tetragonal Tb2Ba3O5I2 (P4_2/mnm, #136) by r2SCAN+rVV10 → enthalpy of formation -3.1 eV per atom
rhombohedral Al2BiSbO6 (R3, #146) by r2SCAN+rVV10 → bulk modulus B0 50 GPa
rhombohedral cesium potassium silver arsenide (Cs2K3AgAs2) (R3m, #160) by r2SCAN+rVV10 → net spin moment 0.0 μB per atom
SrSi2O2N2 (Cmc21) by r2SCAN+rVV10 → enthalpy of formation -2.3 eV per atom
Mn2O3(OH) (P21) by r2SCAN+U → ρ 4.75 g/cc, energy above the lowest-energy combination of other phases 43 meV per atom, density of states at the Fermi energy 0.14 per eV per atom
tetragonal strontium indium protactinium oxide (Sr2InPaO6) (I4/m, #87) by DFT (PBE) → net spin moment 0.0 μB per atom
orthorhombic cesium lithium cobalt chloride (Cs2LiCoCl6) (Pnnm, #58) by r2SCAN+rVV10 → calculated E_gap 1.9 eV
CuAl2-type dimolybdenum boride by DFT (r2SCAN) → net spin moment 0.0 μB per atom
triclinic MnBF5 (P-1, #2) by r2SCAN+U → enthalpy of formation -3.0 eV per atom
triclinic CaNiTe2O6 (P-1, #2) by r2SCAN+U → ρ 4.73 g/cc, energy above the lowest-energy combination of other phases 67 meV per atom
orthorhombic Co-Pt compound Co2Pt (Cmcm, #63) by DFT (r2SCAN) → ρ 13.94 g/cc, energy above the lowest-energy combination of other phases 40 meV per atom, cohesive energy of the solid 5.13 eV per atom, density of states at the Fermi energy 0.53 per eV per atom
cubic palladium thallium boride (Pd6Tl2B) (Fm-3m, #225) by DFT (r2SCAN) → calculated E_gap 0.0 eV
rhombohedral Y2Po2Te (R-3m, #166) by HSE06+D3 → enthalpy of formation -1.4 eV per atom
monoclinic germanium tetrachloride (P2_1/c, #14) by r2SCAN+D4 → magnitude of the lattice energy 45.4 kJ/mol
Tl3AuTeO5 (P-1) by DFT (r2SCAN) → net spin moment 0.0 μB per atom
cubic scandium osmium silicide (Sc6OsSi) (Pm-3, #200) by DFT (r2SCAN) → ρ 5.03 g/cc, energy above the lowest-energy combination of other phases 259 meV per atom, cohesive energy of the solid 4.81 eV per atom, density of states at the Fermi energy 0.78 per eV per atom
tetragonal Sr-Ni compound Sr8Ni (I-4m2, #119) by DFT (r2SCAN) → largest local moment 0.21 μ_B, net magnetization 0.01 T, modulus of the electron spin polarization P(EF) 22 %
Ba3WB2O9 (Cm) by DFT (r2SCAN) → G-modulus 31 GPa, E 80 GPa
tetragonal Pb2CsCl5 by r2SCAN+rVV10 → ρ 5.08 g/cc, energy above the lowest-energy combination of other phases -20 meV per atom, cohesive energy of the solid 3.40 eV per atom
monoclinic MnCuP2O7 (C2, #5) by r2SCAN+U → ρ 3.95 g/cc, energy above the lowest-energy combination of other phases 29 meV per atom
rhombohedral cesium tin chloride (R3m, #160) by HSEsol → calculated smallest direct band-gap energy Eg,dir 2.34 eV, calculated Eg^SOC 2.10 eV, ρ 3.43 g/cc, energy above the lowest-energy combination of other phases 18 meV per atom [expt.: CsSnCl3 (Pm-3m): optical gap 2.83 eV (at room temperature, by diffuse reflectance, on a powder); CsSnCl3 (cubic perovskite, Pm-3m): band gap 2.83 eV (powder, 300 K, UV-visible diffuse reflectance); CsSnCl3 (monoclinic, P21/c): density 3.45 g/cm³ (single crystal, directly measured density)]
monoclinic calcium titanium oxide (Ca2Ti3O8) (C2/m, #12) by DFT (r2SCAN) → net spin moment 0.0 μB per atom
rhombohedral B3P (R-3m, #166) by hybrid DFT (HSE06) → calculated smallest direct band-gap energy Eg,dir 4.29 eV
NaLiS (P4/nmm) by DFT (r2SCAN) → electronic contribution to the dielectric constant from r2SCAN 3.61
cubic magnesium sulfide (F-43m, #216) by r2SCAN+rVV10 → ρ 2.09 g/cc, energy above the lowest-energy combination of other phases 56 meV per atom, cohesive energy of the solid 4.08 eV per atom [expt.: MgS (Fm-3m): cohesive energy 739 kJ/mol, or 3.83 eV per atom (heats of formation); MgS (cubic, Fm-3m): density 2.68 g/cm³ (298 K)]
SrY2O4 (Fd-3m) by r2SCAN+U → ρ 4.68 g/cc, energy above the lowest-energy combination of other phases 26 meV per atom [expt.: SrY2O4 (Pnma): density 5.28 g/cm³ (polycrystal, 298 K, 98.8% dense, geometric measurement)]
TlSbO3 (P-31c) by DFT (r2SCAN) → mean atomic volume 18 Å³/atom [expt.: TlSbO3 (P6322): volume 17.40 Å³/atom (diffraction)]
orthorhombic hafnium nickel boride (HfNiB4) (Cmmm, #65) by DFT (r2SCAN) → ρ 8.91 g/cc, energy above the lowest-energy combination of other phases 52 meV per atom, cohesive energy of the solid 6.53 eV per atom, density of states at the Fermi energy 0.30 per eV per atom
orthorhombic cesium phosphide (Cs2P3) (Fmmm, #69) by r2SCAN+rVV10 → net spin moment 0.0 μB per atom
FeOCl-type titanium nitride iodide by DFT (r2SCAN) → ρ 4.82 g/cc
orthorhombic rhenium ruthenium boride (ReRu4B5) (Amm2, #38) by DFT (r2SCAN) → net spin moment 0.0 μB per atom
monoclinic Cs-Rb-Ba-Ni compound Cs3Rb4Ba2Ni (C2/m, #12) by DFT (r2SCAN) → enthalpy of formation 0.0 eV per atom